DFT results

crystal  space group  system  experiment  theory  remark  volume [Å³/atom]
stannite Ag2CoSnS4  -  -  -  r2SCAN  -  22.4
Nb4Ta3Mo2  P-3m1, No. 164  -  -  HSEsol+SOC  -  16.9
Sc2RuPt  Fm-3m, No. 225  -  -  OFR2  -  16.6
Zr3IrCoNiAl3  P-6, No. 174  biaxially strained by +2.4% in the (0001) plane  -  SevenNet-0 (machine-learned potential)  -  16.7
RbAuC2  P4/mmm, No. 123  -  -  r2SCAN  -  26.2
Na2UF6  P321  -  Na2UF6 (P3): volume = 13.01 Å³/atom (diffraction)  HSE06  -  12.9
In3GaAs2Sb2  Amm2, No. 38  biaxially strained by +1% in the (010) plane  -  PBEsol  -  30.3
TiTa2Mo  Pm-3m, No. 221  -  -  PET-MAD-S 1.6 (machine-learned potential)  -  17.3
Nb6AlGa  Amm2  -  -  SevenNet-0 (machine-learned potential)  -  17.7
AsP  C2/m, No. 12  pressurized to 0.5 GPa  -  PBEsol  -  20.8
Ca3Y2MoO9  P-3m1, No. 164  -  -  r2SCAN  -  14.7
rock-salt yttrium monoselenide  Fm-3m, No. 225  -  volume = 23.76 Å³/atom (diffraction)  LDA  -  22.7
Zr3S5Se  P3m1, No. 156  -  -  r²SCAN+D3(BJ)  -  22.9
TlCu2BiCl6  R-3, No. 148  -  -  r2SCAN  -  29.6
C7H11NO5  P-1, No. 2  ε_[010] = +2%, uniaxial  unstrained C7H11NO5 (P-1): volume = 9.05 Å³/atom (295 K, diffraction)  r²SCAN+D3(BJ)  -  8.6
TeAsBr  P3m1, No. 156  -  -  HSE06+D3  -  28.6
Sc6In2N  Fm-3m, No. 225  biaxially strained by -1.5% in the (111) plane  -  r²SCAN-L  -  19.7
TiCo4Al3  I4/mmm  at 3 GPa  -  PBEsol  -  11.5
Na2Nb2Se3Te  P3m1  -  -  HSE06  -  21.3
Ca2FeO3Cl  P4/nmm  +1% biaxial strain in the (001) plane  unstrained Ca2FeO3Cl (P4/nmm): volume = 14.44 Å³/atom (diffraction)  PBEsol  -  14.0
Mn2PtPdNi2  P4/mmm, No. 123  pressurized to 6 GPa  -  LDA  -  12.0
LaCoZn6  P4/mmm, No. 123  -  -  PET-OMat-S (machine-learned potential)  not the ground state  18.1
Hf6NiGa2  P-62m, No. 189  -  -  r2SCAN  -  19.1
LaSeCl  Pmmn, No. 59  -  -  PET-OMat-S+D3(BJ) (machine-learned potential)  -  28.8
K2InH5  P4/mmm  -  -  vdW-DF3-opt1  -  17.0
CoIn2  Fddd, No. 70  -  volume = 18.46 Å³/atom (diffraction)  HISS  -  17.6
AlInBi4Se8  P2/m, No. 10  ε_[100] = -1%, uniaxial  -  PBEsol  doubtful: it relaxed to a cell whose proportions differ from the given one's by over 8%  25.9
Zr2TiSnS8  P-3m1  -  -  r²SCAN+rVV10  -  22.0
fcc gold  -  -  volume = 16.88 Å³/atom (293 K, diffraction)  MACE-MPA-0 (machine-learned potential)  -  18.1
CF5NS2  P-1, No. 2  biaxially strained by -1% in the (100) plane  unstrained CF5NS2 (P-1): volume = 15.72 Å³/atom (diffraction)  HSE06+D3  -  15.3
HfCo5  F-43m, No. 216  -  -  r2SCAN  -  12.5
Ti2Ni  I4/mcm, No. 140  -  Ti2Ni (Fd-3m): volume = 14.94 Å³/atom (diffraction)  LDA  -  13.9